| Crystal | Symmetry | Theory | Atomic volume [Å^3/atom] | measured |
|---|---|---|---|---|
| Ti2Ta3B6 | Cmmm, no. 65 | DFT (r2SCAN) | 10.4 | - |
| TmPdGe | Imm2, no. 44 | DFT (r2SCAN) | 18.7 | - |
| Dy3Si3O10F | P2_1/c, no. 14 | DFT (r2SCAN) | 12.3 | volume = 12.44 Å³/atom (diffraction) |
| Cs2LiGaCl6 | P-3m1, no. 164 | r2SCAN+rVV10 | 26.4 | - |
| Mg14HfAl | Amm2, no. 38 | DFT (r2SCAN) | 21.8 | - |
| FrAsBrF3 | C2/m, no. 12 | DFT (r2SCAN) | 24.7 | - |
| WPt9Cu2 | P4/mmm, no. 123 | DFT (r2SCAN) | 14.7 | - |
| Ba2HfSe3S | Immm | r2SCAN+rVV10 | 29.6 | - |
| NiPd3S4 | P4_2/m, no. 84 | DFT (r2SCAN) | 16.7 | - |
| Sc5RhCu4 | P4/mmm, no. 123 | DFT (r2SCAN) | 16.9 | - |
| Y2AlS | Cmcm | DFT (r2SCAN) | 23.1 | - |
| Mn2TaGe | I4/mmm, no. 139 | DFT (r2SCAN) | 15.0 | - |